Calculations on trigonal ZnCuO2 [P3m1] with SCAN (remark: doubtful: it includes the strain energy of another functional's geometry) yield a formation energy of -1.07 eV/atom.

With r2SCAN, we obtain for tetragonal AgNaO [I4/mmm] (started as I-4m2) a formation energy of -0.94 eV/atom.

With PET-OMat-S (machine-learned potential), we obtain for trigonal MgSnN2 (magnesium tin nitride) [P3m1] a formation energy of -0.30 eV/atom.

Calculations on tetragonal WTiNa2O6 [P4/mmm] with PBEsol yield a formation energy of -2.42 eV/atom.

With optB88-vdW, we obtain for Pb5C4Ge [R3m] (remark: doubtful: it includes the strain energy of another functional's geometry) a formation energy of 1.25 eV/atom.

Calculations on Cd7SnS4Se4 [Cmmm] with r2SCAN (remark: doubtful: it includes the strain energy of another functional's geometry) yield a formation energy of -0.62 eV/atom.

Calculations on orthorhombic VWO4 [Cmmm] with r2SCAN (remark: doubtful: it includes the strain energy of another functional's geometry) yield a formation energy of -2.40 eV/atom.

With PBE+U, we obtain for tetragonal MnAuF4 [I4/mcm] a formation energy of -2.01 eV/atom.

With PBEsol, we obtain for trigonal HfSiGe2 [P3m1] a formation energy of 0.28 eV/atom.

Calculations on trigonal Al4Ga2N3Sb3 [P3m1] with r2SCAN+rVV10 yield a formation energy of -0.40 eV/atom.

Calculations on monoclinic SnBi2MgO6 [Cm] with LDA (remark: doubtful: it includes the strain energy of another functional's geometry) yield a formation energy of -1.67 eV/atom.

Calculations on Na2NbSbO6 [R-3] (R-3 order with 0% unlike pairs) with PBE yield a formation energy of -2.10 eV/atom.

With PET-OMat-S (machine-learned potential), we obtain for rhombohedral GaAuSeTe [R3m] (remark: doubtful: it includes the strain energy of another functional's geometry) a formation energy of -0.11 eV/atom.

With SCAN, we obtain for orthorhombic IrCu5MoW [Amm2] (remark: doubtful: it includes the strain energy of another functional's geometry) a formation energy of 0.23 eV/atom.

Calculations on monoclinic Al4ScLuO8 [C2/m] with PBEsol yield a formation energy of -2.88 eV/atom.

With SevenNet-0+D3(BJ) (machine-learned potential), we obtain for CdZnCl4 [P2/m] a formation energy of -1.23 eV/atom.

With PBE, we obtain for monoclinic Al2Ga2Ca [C2/m] a formation energy of -0.30 eV/atom.

Calculations on Ta2S5 [I4/mmm] with WC yield a formation energy of -0.54 eV/atom.

With SevenNet-0+D3(BJ) (machine-learned potential), we obtain for Hg2ZnSe3 [C2] a formation energy of -0.29 eV/atom.

Calculations on orthorhombic TiHfSi2 [Pmn2_1] with PBE yield a formation energy of -0.78 eV/atom.

Calculations on trigonal Ga5YN6 [P-3m1] with LDA yield a formation energy of -0.57 eV/atom.

Calculations on AgP2SbSe6 [C2] with MACE-MPA-0+D3(BJ) (machine-learned potential) yield a formation energy of -0.16 eV/atom.

Calculations on orthorhombic CdSrPCl [Pmm2] with RPBE yield a formation energy of -0.96 eV/atom.

With SevenNet-l3i5 (machine-learned potential), we obtain for rhombohedral GaInPAs [R3m] a formation energy of -0.30 eV/atom.

Calculations on hexagonal WMo3S8 [P-6m2] with r2SCAN+rVV10 (remark: doubtful: it includes the strain energy of another functional's geometry) yield a formation energy of -1.03 eV/atom.

With PBE, we obtain for orthorhombic Ga3N2P [Imm2] a formation energy of -0.29 eV/atom.

Calculations on Sn2Si3CGe4 [R3m] with PET-MAD-S 1.6 (machine-learned potential) yield a formation energy of 0.36 eV/atom.

With PET-OMat-S (machine-learned potential), we obtain for trigonal W3TaCN3 [P3m1] a formation energy of -0.41 eV/atom.

Calculations on a 2D sheet of WMo3S4Se4 with LDA yield a formation energy of -0.84 eV/atom.

Calculations on monoclinic MgFeO2 [C2/m] with revPBE (remark: not the ground state) yield a formation energy of -1.80 eV/atom.

Calculations on B2 TiRu [Pm-3m] with PW91 yield a formation energy of -0.76 eV/atom. As measured, TiRu (Pm-3m) has a formation enthalpy of -154 kJ/mol (by calorimetry).

With PET-MAD-S 1.6 (machine-learned potential), we obtain for Ta3WC4 [R-3m] a formation energy of -0.49 eV/atom.